DFT results

With r²SCAN+rVV10, we obtain for Hg8Cd7RhTe8Se8 (space group P1) a volume per atom of 31.1 Å³/atom.
With r2SCAN, we obtain for Th31Hf (space group Pm-3m) a volume per atom of 31.9 Å³/atom.
Calculations on LiTiCoGe (space group F-43m) with r2SCAN yield a volume per atom of 12.1 Å³/atom.
Calculations on Sc5Ru4Au (space group P4/mmm) with PBEsol yield a volume per atom of 16.4 Å³/atom.
Calculations on Cs2Pd2Hg (space group R-3m) with r2SCAN yield a volume per atom of 42.9 Å³/atom.
Calculations on MgZrNiZn3 (space group R3m) with r2SCAN yield a volume per atom of 15.3 Å³/atom.
Calculations on Zr3Se3S (space group Cm) with r²SCAN+rVV10 yield a volume per atom of 21.8 Å³/atom.
Calculations on Ag4AlIr3(SO4)8 (space group C2/m) with HSE06 yield a volume per atom of 13.1 Å³/atom.
With HSE06, we obtain for Sr2Ca2Bi2O (space group I4/mmm) a volume per atom of 28.8 Å³/atom.
Calculations on CsI4 (space group P21/c) with r²SCAN+rVV10 yield a volume per atom of 45.6 Å³/atom.
Calculations on Ho5CuS4 (space group C2/m) with r2SCAN yield a volume per atom of 21.0 Å³/atom.
With r2SCAN, we obtain for SrCu4Sn2 (space group I4/mcm) a volume per atom of 18.5 Å³/atom.
As measured, CsNdO2 (P63/mmc) has a volume of 20.03 Å³/atom (diffraction). Calculations on CsNdO2 (space group P63/mmc) with r2SCAN yield a volume per atom of 20.2 Å³/atom.
With r2SCAN, we obtain for Pd3CuGa4 (space group R3) a volume per atom of 14.5 Å³/atom.
Calculations on La8HoCu7O24 (space group Pm-3m) with r²SCAN+U yield a volume per atom of 11.8 Å³/atom.
In the lab, FeTaTe3 (P21) shows a volume of 25.28 Å³/atom (diffraction). With r²SCAN+rVV10, we obtain for FeTaTe3 (space group P21/m) a volume per atom of 26.8 Å³/atom.
With r2SCAN, we obtain for YHf3N (space group Pm-3m) a volume per atom of 19.4 Å³/atom.
With r2SCAN, we obtain for KPd4Se2 (space group Cmmm) a volume per atom of 20.5 Å³/atom.
Calculations on GaS2 (space group P-1) with r²SCAN+rVV10 yield a volume per atom of 22.2 Å³/atom.
Calculations on Cu64O (space group Fm-3m) (non-spin-polarized) with r2SCAN yield a volume per atom of 11.4 Å³/atom.
With r²SCAN+rVV10, we obtain for CuAl3P2Se2 (space group P-4m2) a volume per atom of 20.9 Å³/atom.
Calculations on ZrBeSi (space group P63/mmc) with r2SCAN yield a volume per atom of 14.5 Å³/atom.
Calculations on Ag2HgSnTe3S (space group Cm) with r²SCAN+rVV10 yield a volume per atom of 30.6 Å³/atom.
Measurements on In2O3 (Ia-3) find a volume of 12.94 Å³/atom (diffraction). Calculations on c-In2O3 with r²SCAN+rVV10 yield a volume per atom of 13.0 Å³/atom.